cubic tin telluride, substitutional As on the Te site, 1 out of 16 by DFT (PBEsol) => cell parameter a 6.247 Å, average distance from the impurity site to the 6 nearest atoms 2.945 Å, relative change in mean atomic volume -2.119 %
2H-niobium disulfide (space group No. 194), 2D form, 4-layer by vdW-DF-C09 => density of electronic states g(E) within roughly 0.2 eV on either side of the Fermi level 0.864 states/eV per atom
cubic MgCa3F8 (space group No. 221) by DFT (PBE) => ε∞ (isotropic average) 2.237, directionally averaged long-wavelength refractive index 1.496, Δn (ne − no) 0.000
baddeleyite-type TaNO by MACE-MPA-0 (machine-learned potential) => volume per atom 11 Å3/atom; vs measured: volume = 10.66 Å³/atom (diffraction)
bcc iron (space group No. 229), (110) surface plane, 10.0 Å thick film by DFT (PBE) => specific surface energy 2.4 J m-2; vs measured: Fe (bcc, Im-3m): mean surface energy = 2.1 J/m²
tetragonal CuBiSeO (space group No. 129), substitutional H on the O site, 1 out of 8 by DFT-LDA => cell parameter a 3.873 Å, c-axis lattice parameter 8.811 Å, average distance from the impurity site to the 4 nearest atoms 2.365 Å, relative change in mean atomic volume 0.337 %
HfSnS2Te2 (space group Pm) by PET-OMat-S (machine-learned potential) (remark: doubtful: it includes the strain energy of another functional's geometry) => formation energy -0.7 eV atom⁻¹
rhombohedral Sn2SiC (space group No. 160), (11-20) surface plane, 7.7 Å thick film by DFT-LDA => work function φ 4.5 eV